Computed values

formula & space group & system & theory & remark & result & experiment \\
\hline
MgNiPdAl & I4/mmm & - & DFT (r2SCAN) & - & volume 14.0 Å³ per atom & - \\
ScRbO2 & R-3m & - & hybrid DFT (HSE06) & - & calculated smallest direct gap 2.388 eV & - \\
ScGaAl2N4 & Cmmm & +2.4% [100] uniaxial strain & HSE06+BSE & - & refractive index at 589 nm with excitons 2.574 & - \\
K2Li4BiSb & Pmm2 & -0.75% [001] uniaxial strain & DFT (PBEsol) & - & calculated smallest direct gap 0.594 eV & - \\
Ca2MgS3 & P-3m1 & - & DFT (LDA) & - & energy of formation -2.08 eV per atom & - \\
GaAl3SbAs3 & P3m1 & - & GFN1-xTB (tight binding) & - & volume 23.2 Å³ per atom & - \\
TiPtS2Te2 & P3m1 & on the lattice of SnPtS2Te2 & rVV10 & - & lowest optical phonon at the zone centre (negative if imaginary) -146.4 cm⁻¹ & - \\
NbO-type molybdenum mononitride & - & - & DFT (LDA) & - & volume 11.1 Å³ per atom & MoN (P63mc): volume = 10.01 Å³/atom (diffraction) \\
columbium (Nb) & - & +0.75% [001] uniaxial strain & HSE03+SOC & - & density of states within about 0.2 eV of the Fermi level 1.346 states/eV per atom; mean Fermi velocity 6.266 10⁵ m/s & - \\
YNiHgSi2 & I-4m2 & - & DFT (r2SCAN) & - & lowest optical phonon at the zone centre (negative if imaginary) 78.48 cm⁻¹ & - \\
MgCd3Te4 & P3m1 & - & DFT (r2SCAN) & - & lowest optical phonon at the zone centre (negative if imaginary) 24.40 cm⁻¹ & - \\
Zn7P & Fm-3m & in the unit cell of Cu7P & MN15-L & - & density of states within about 0.2 eV of the Fermi level 0.252 states/eV per atom & - \\
1T-ZrS2 & P-3m1 & - & r²SCAN+D3(BJ) & - & volume 22.7 Å³ per atom & - \\
TiPtCu2 & I4/mmm & - & DFT (PBEsol) & - & bulk modulus 196 GPa & - \\
Cd2Zn2SeTe3 & P3m1 & - & Stillinger-Weber (force field) & - & elastic constant C44 20.47 GPa; Poisson's ratio (Hill average) 0.311; longitudinal speed of sound in a polycrystal 3.715 km/s; transverse speed of sound in a polycrystal 1.946 km/s; elastic Debye temperature 209.9 K & - \\
NiSnF6 & R-3 & -3% uniaxial strain along [0001] & DFT (PBEsol) & - & net moment 0.25 μB per atom & - \\
beta-Co2As2O7 & C2/m & at 15 GPa & DFT (PBEsol) & - & net moment 0.55 μB per atom & - \\
InGaAl4P2As4 & Cm & - & GFN1-xTB (tight binding) & - & volume 22.4 Å³ per atom & - \\
NbTi5C6 & P-3m1 & - & PET-OMat-S (machine-learned potential) & - & shear modulus (Hill average) 167.9 GPa; Young's modulus (Hill average) 412.2 GPa; elastic constant C11 474.0 GPa; elastic constant C12 138.5 GPa; elastic constant C13 148.2 GPa; elastic constant C33 452.6 GPa & - \\
K2GaScO4 & P2/m & - & DFT (PBEsol) & - & static permittivity 16.1 & - \\
Zr3Cu4Ga2 & P-62m & - & PET-MAD-S 1.6 (machine-learned potential) & - & lowest optical phonon at the zone centre (negative if imaginary) 88.43 cm⁻¹ & - \\
Ba2OPo & P4/nmm & - & DFT (PBEsol) & - & elastic constant C13 13.12 GPa; elastic constant C33 69.90 GPa; elastic constant C44 9.69 GPa; Poisson's ratio (Hill average) 0.304; longitudinal speed of sound in a polycrystal 3.017 km/s; transverse speed of sound in a polycrystal 1.600 km/s & - \\
Al4As3Sb & Pmm2 & (001) in-plane biaxial strain of +0.5% & DFT (PBEsol) & - & calculated band gap 0.75 eV & - \\
K2Li2SeTe & P4mm & - & HISS & - & lowest optical phonon at the zone centre (negative if imaginary) 80.94 cm⁻¹ & - \\
Ti2PdAu & Fm-3m & - & WC & - & density of states within about 0.2 eV of the Fermi level 1.638 states/eV per atom; mean Fermi velocity 2.745 10⁵ m/s & - \\
Nb2W3Ta4 & P-3m1 & - & r²SCAN+SOC & - & energy of formation -0.05 eV per atom & - \\
Zr3AlC & Pm-3m & - & DFT (LDA) & - & density of states within about 0.2 eV of the Fermi level 0.438 states/eV per atom & - \\
indium mononitride (InN) & - & shear strain of +3% between the [1-100] and [0001] directions & CAM-B3LYP & - & energy relative to the unstrained cell 2.910 meV/atom; shear stress 1.968 GPa & - \\
SnPtS4 & P-3m1 & +3% uniaxial strain along [1-100] & PET-OMat-S+D3(BJ) (machine-learned potential) & - & energy relative to the unstrained cell 7.176 meV/atom; uniaxial stress, positive in tension 3.876 GPa & - \\
VMo2CrO6 & R3 & at 4 GPa & hybrid DFT (HSE06) & - & calculated band gap 0.00 eV & - \\
wolframite indium orthotantalate & - & - & DFT (r2SCAN) & - & energy of formation -2.63 eV per atom & - \\
Sr3VPO8 & R3m & at 10 GPa & PBE0 & without LO-TO splitting & top optical phonon 1087 cm⁻¹ & - \\